Computed values

Formula  Space group  System  Theory  Remark  Result  lab value
SnBiSbTe4  -  sheet  SCAN  doubtful  ionisation energy 4.63 eV  -
CdSnF6  R-3  Sb substituting for Sn, under +3% of biaxial strain in the (0001) plane, 1 in 4  r2SCAN  -  calculated max. energy gap near EF 3.378 eV; calculated HOMO-LUMO energy gap ΔEHL 0.223 eV  -
3R-MoS2  -  sheet, thickness 1 layer  PET-OMat-S+D3(BJ) (machine-learned potential)  -  cleavage energy Ecl 0.48 J m⁻²  -
La4N2Se3(100) surface  Pnnm, orthorhombic  t_film = 7.2 Å  PBE  -  electron affinity 3.64 eV  -
Ni2InSb(100) surface  Pmn2_1, orthorhombic  t_film = 5.7 Å  AM05  -  surface energy γ 1.36 J m⁻²  -
ordered In0.6Ga0.2Al0.2P  Imm2, orthorhombic  -  SevenNet-0 (machine-learned potential)  -  Hill-averaged shear modulus GH 28.76 GPa; Hill-averaged Young's modulus 75.13 GPa; Voigt-Reuss-Hill Poisson ratio ν_VRH 0.306; empirically predicted hardness HV 4.343 GPa; speed of sound (longitudinal, polycrystalline) 4.999 km s⁻¹; shear sound speed (polycrystalline) 2.642 km s⁻¹  -
ordered PtS0.75SeTe0.25  Pm, monoclinic  -  PBE+D3(BJ)  -  calculated Eg 0.00 eV  -
MnBi2Se2Te2  R-3m, rhombohedral  -  HSE06  -  net spin moment 0.71 μB per atom  -
MnGaGe(100) surface  P4/nmm, tetragonal  t_film = 3.9 Å  PBEsol  -  workfunction 4.36 eV  -
Cu2InAlO4  Pnnm  neutral Cu vacancy, 32-atom cell, from the pure elements  PET-OMat-S (machine-learned potential)  -  formation energy E_f 0.85 eV  -
ordered Hg0.5Zn0.5Se0.5Te0.25S0.25  R3m, rhombohedral  -  PBE  -  formation energy per atom -0.36 eV per atom  -
Mg3Zn2O5  Immm  (001) surface, 22.7 Å film  PBE0@PBE  -  calculated Eg 3.64 eV  -
Fe3Ni2  I4/mmm, tetragonal  -  PET-OMat-S (machine-learned potential)  -  formation energy per atom -0.03 eV per atom  -
TiAl4  C2/m, monoclinic  -  PBE  -  DOS near EF (about ±0.2 eV) 0.496 states/eV per atom  -
B2 CoAl  Pm-3m  (110) surface, 3.9 Å film  PET-OMat-S (machine-learned potential)  -  surface energy γ 2.12 J m⁻²  -
WMoO6  P4cc  neutral O vacancy (next to 1 W), 32-atom cell, from the pure elements  PBEsol  -  formation energy E_f 2.78 eV  -
ordered Hg0.5Zn0.5S0.5Se0.5  R3m, rhombohedral  -  PBEsol  -  a-axis length 4.066 angstrom; c lattice constant 19.92 angstrom; density 6.585 g/cm3; ⟨dNN⟩ 2.402 angstrom; shortest nearest-neighbor distance 2.306 angstrom  -
LiFeAs(100) surface  P4/nmm, tetragonal  t_film = 7.5 Å  PBE  doubtful  DOS near EF (about ±0.2 eV) 1.129 states/eV per atom  -
TaCu(11-20) surface  R-3m, rhombohedral  t_film = 6.9 Å  PBEsol  doubtful  DOS near EF (about ±0.2 eV) 0.819 states/eV per atom  -
beta-GaS  P6_3/mmc, hexagonal  -  PET-OMat-S+D3(BJ) (machine-learned potential)  -  formation energy per atom -0.72 eV per atom  formation enthalpy = -209.2 kJ/mol (298.15 K)
Ca2SbBr(11-20) surface  P-6m2, hexagonal  t_film = 10.6 Å  AM05  -  electron affinity 2.72 eV  -
Al8C3Si3  P1  neutral C vacancy (site 3 of 3), 28-atom cell  PBEsol  -  average outward relaxation of the first-neighbor shell around the defect -0.054 angstrom; greatest distance moved by any host atom 0.661 angstrom  -
Li2NiW2O8  P-1, triclinic  neutral V_W, 26-atom cell, chemical potentials of the pure elements  PBE  -  formation energy E_f 13.45 eV  -
Ba2TiNbO6  P4/mmm, tetragonal  -  revPBE  -  DOS near EF (about ±0.4 eV) 0.201 states/eV per atom  -
ordered Zr0.5Ti0.5S1.5Se0.5  P3m1, trigonal  Bi_Se, substituted fraction x = 1/4  rev-vdW-DF2  -  substitution energy 1.92 eV  -
half-Heusler LuPtBi  F-43m  -  PBEsol  -  a-axis length 6.582 angstrom  a = 6.58 Å (half-Heusler (MgAgAs type), single crystal, X-ray diffraction)
BaZrO2(11-20) surface  R3m, rhombohedral  t_film = 7.5 Å  RPBE  -  workfunction 2.17 eV  -
NiP2O6  P-31m  -  CHGNet 0.3.0 (machine-learned potential)  not the ground state  average volume per atom 8.7 Å3/atom  -
Ti2NbCN2  Amm2, orthorhombic  neutral N_C (next to 2 Nb and 4 Ti), calculated in a cell of 24 atoms  r2SCAN  -  DOS near EF (about ±0.4 eV) 0.385 states/eV per atom  -
FeAl2O4  I4_1/amd, tetragonal  Au_Fe, substituted fraction x = 1/4  PBEsol  -  total spin magnetic moment of the cell 4.016 μB; maximum spin magnetic moment on a single atom 3.680 μB  -
HfMoSi  Pnma, orthorhombic  -  PET-OMAD-S (machine-learned potential)  -  average volume per atom 16.2 Å3/atom  -
PbCdSeTe(11-20) surface  R3m, rhombohedral  t_film = 4.3 Å  r2SCAN  -  ⟨dNN⟩ 2.700 angstrom; slab thickness between the outermost nuclei 2.724 angstrom; shortest nearest-neighbor distance 2.608 angstrom  -